* ZrTi2Sb in Cmcm: PBEsol formation enthalpy -0.54 eV/atom
* Mg2SeS in R3m: HSE06+D3 formation enthalpy -1.49 eV/atom
* Sn3TiCa4Si4O20 in P-1: PBE0 formation enthalpy -2.75 eV/atom
* Pt7In in Fm-3m: r2SCAN formation enthalpy -0.21 eV/atom
* MgAg2SiTe4 in I-42m: r2SCANh formation enthalpy -0.38 eV/atom
* Bi3Ba4O10 in I4/mmm: r2SCAN formation enthalpy -2.08 eV/atom
* Ta2MgO6 in Pnma: HSEsol formation enthalpy -2.98 eV/atom
* SnSrGeO5 in P-1: r2SCAN+rVV10 formation enthalpy -2.36 eV/atom
* In3Sc2 in P4/m: r2SCAN formation enthalpy -0.48 eV/atom
* half-Heusler SnPdTi: r2SCAN formation enthalpy -0.63 eV/atom
* HfCuCsTe3 in P21/m: r2SCAN formation enthalpy -0.94 eV/atom
* Sb3TeSe2 in P-3m1: r2SCAN+rVV10 formation enthalpy -0.19 eV/atom
* Al4Pr3LaO12 in R32: r2SCAN formation enthalpy -3.57 eV/atom
* ZrPa in Pmmn: r2SCAN formation enthalpy 0.04 eV/atom
* Dy5Sb2 in Cmcm: r2SCAN+rVV10 formation enthalpy -0.81 eV/atom
* CdAu5Sr in I-4m2, without spin polarization: r2SCAN formation enthalpy -0.46 eV/atom
* ZnCdMg2S4 in Pmn21: r2SCAN formation enthalpy -1.27 eV/atom
* L12 Pd3Y in Pm-3m: r2SCAN formation enthalpy -0.88 eV/atom; vs lab value: formation enthalpy = -316 kJ/mol (direct synthesis calorimetry)
* ScInS3 in I41/amd: r2SCAN formation enthalpy -1.46 eV/atom
* InMg2AsN4 in Pmn21: r2SCAN formation enthalpy -0.53 eV/atom
* CoFe4 in I4/mmm: r2SCAN formation enthalpy -0.11 eV/atom
* BiSiTe3 in P-31m: r2SCAN+rVV10 formation enthalpy -0.22 eV/atom
* Ga3InN4 in I-42m: HSE06 formation enthalpy -0.36 eV/atom
* Li2PbGeO4 in I-42m: HSE06 formation enthalpy -1.75 eV/atom